According to RPBE, a (010)-oriented surface of HfTiSi2 (Pmc21, orthorhombic) (10.2 Å thick film) has a vacuum work function of 3.54 eV. At the DFT-PBE level, the (10-10) surface of NiAs-type IrSn (P63/mmc) (10.4 Å film) shows a vacuum work function of 4.38 eV. At the rSCAN level, a (001)-oriented surface of Cr3S4-type Co3Se4 (5.3 Å thick film) (remark: doubtful: it includes the strain energy of another functional's geometry) shows a γ_surf of 1.01 J/m^2. According to HSE06@PBE, a (100)-oriented surface of RbGeCl3 (P21/m, monoclinic) (21.9 Å thick film) has a computed direct band gap of 4.665 eV. When bulk RbGeCl3 (P21/m) is measured, the optical gap is 3.9 eV (powder, UV-visible absorption edge). At the PBE+D3(BJ) level, a (0001)-oriented surface of corundum-type Ga2O3 (4.5 Å thick film) shows a valence band maximum below the vacuum level of 6.25 eV. At the DFT-PBEsol level, MgCuAl4O8 (F-43m, cubic) shows a max. atomic spin moment m_s of 0.609 μ_B. According to DFT-r2SCAN, Ge substituting for Ga in PtHg2GaPb2 (R-3m) (1 in 4) has a density of states within about 0.4 eV of the Fermi energy of 0.380 states/eV per atom. According to DFT-PBEsol, a (110) slab of ScS (approximately 9 Å thick, with In on the outermost Sc sites) has an average nearest-neighbor distance of 2.569 Å, an out-of-plane distance between the outermost atoms of 9.090 Å and a shortest interatomic distance between a substituted site and the remainder of the film of 2.750 Å. According to DFT-r2SCAN, a (100)-oriented surface of MgCd2Zn3O6 (C2, monoclinic) (10.1 Å thick film) has a valence band maximum below the vacuum level of 5.90 eV. At the HSE06@PBE level, the (110) surface of AlSb (F-43m) (8.8 Å film) shows a computed direct band gap of 1.831 eV. Measurements on bulk AlSb (zincblende, F-43m) find a smallest direct gap of 2.22 eV (298 K, electroreflectance). According to DFT-PBEsol, a (001)-oriented surface of Fe2Si (I4/mmm, tetragonal) (4.4 Å thick film) has an average nearest-neighbor distance of 2.367 Å, a distance between the top and bottom atomic planes of the slab of 2.860 Å and a minimum interatomic distance of 2.367 Å. At the PBE0@PBE level, a (10-10)-oriented surface of hexagonal GaP (16.8 Å thick film) shows a valence band maximum below the vacuum level of 6.00 eV. Measurements on GaP (F-43m) find an ionisation energy of 6.01 eV. At the HSE06@PBE level, an isolated sheet of Li4OI2 (I4/mmm, tetragonal) (1-layer-thick film) shows a computed direct band gap of 5.688 eV. According to optB86b-vdW, a (100)-oriented surface of TiAg (P4/nmm, tetragonal) (5.7 Å thick film) has a density of states within about 0.2 eV of the Fermi energy of 1.098 states/eV per atom. According to r2SCAN+rVV10, an isolated sheet of SnGeSeS has a valence band maximum below the vacuum level of 4.89 eV. At the MACE-MPA-0 (machine-learned potential) level, willemite-II Si3N4 shows a ΔE_f of -1.05 eV atom⁻¹. When Si3N4 (P63) is measured, the formation enthalpy is -828 kJ/mol (powder, 298.15 K, fluorine combustion calorimetry). According to DFT-r2SCAN, an isolated sheet of Bi2Sb2SeTe5 has a cell length a of 4.305 Å, a cell length b of 7.463 Å and an out-of-plane distance between the outermost atoms of 7.485 Å. At the SevenNet-0 (machine-learned potential) level, Si2P2O (Cmc21, orthorhombic) shows an atomic volume of 19.1 A^3/atom. According to DFT-r2SCAN, the (100) surface of WGe2 (I4/mmm) (5.0 Å film) has a vacuum work function of 4.82 eV. At the DFT-PBEsol level, a (11-20)-oriented surface of ZrTiGe2 (P-6m2, hexagonal) (4.0 Å thick film) (remark: doubtful: it includes the strain energy of another functional's geometry) shows a γ_surf of 1.86 J/m^2. At the DFT-PBEsol level, a (11-20)-oriented surface of MnCoSn (P63/mmc, hexagonal) (4.3 Å thick film) shows a magnetic moment per atom of 1.45 μB/atom. According to DFT-r2SCAN, a N substitutional on O (4-fold site) in La2O3 (C2/m, monoclinic) (biaxial ε_∥ = -2.4% on (10-10), doping level 1/24) (remark: doubtful: it includes the strain energy of another functional's geometry) has a substitutional energy of 5.69 eV. According to GFN1-xTB (tight binding), AlB3N4 (Pm, monoclinic) has an atomic volume of 8.0 A^3/atom. At the DFT-PBE level, a (11-20)-oriented surface of HfTiN2 (P-6m2, hexagonal) (7.6 Å thick film) (remark: doubtful: it includes the strain energy of another functional's geometry) shows a γ_surf of 2.70 J/m^2. At the PET-MAD-S 1.6 (machine-learned potential) level, a (100)-oriented surface of Ta2AsP (Imm2, orthorhombic) (8.4 Å thick film) shows a γ_surf of 2.58 J/m^2. At the LDA (VWN) level, a (110)-oriented surface of InGa (Pm-3m, cubic) (15.0 Å thick film) (remark: doubtful) shows a density of states within about 0.2 eV of the Fermi energy of 0.394 states/eV per atom. At the rSCAN level, a (001)-oriented surface of rock salt ZnO (6.4 Å thick film) shows a valence band maximum below the vacuum level of 5.30 eV. In experiments on ZnO (P63mc), the ionisation energy is 7.3 eV (n-type, depends on adsorbed gases). According to vdW-DF2, the (11-20) surface of CsNiCl3 (P63/mmc) (10.6 Å film) has a magnetic moment per atom of 0.40 μB/atom. At the DFT-PBEsol level, a (001) slab of FeCo2 (film thickness ca. 8 Å, {0001} surface in the underlying hexagonal setting, Mn substitution at the outermost Fe positions) shows an average nearest-neighbor distance of 2.394 Å, an out-of-plane distance between the outermost atoms of 6.603 Å and a shortest interatomic distance between a substituted site and the remainder of the film of 2.498 Å. According to DFT-PBE, an O substitutional on Cl (site 2 of 4) in BaMgF2Cl2 (Cm, monoclinic) (1 out of 8) has a cell spin magnetic moment of 1 μ_B and a max. atomic spin moment m_s of 0.615 μ_B. At the DFT-PBE level, Ba3ZnP2S (P4/mmm, tetragonal) shows a computed band gap E_g of 0.40 eV. According to DFT-PBEsol, Hf (Cmcm, orthorhombic) has a cell length a of 3.153 Å, a cell length b of 5.470 Å, a c-axis lattice parameter of 4.993 Å, a density ρ of 13.77 g cm⁻³, an average nearest-neighbor distance of 3.090 Å and an average nearest-neighbor distance around Hf (CN = 12) of 3.123 Å. Experiment gives Hf (hexagonal, P63/mmc) a density of 13.28 g/cm³ (293 K).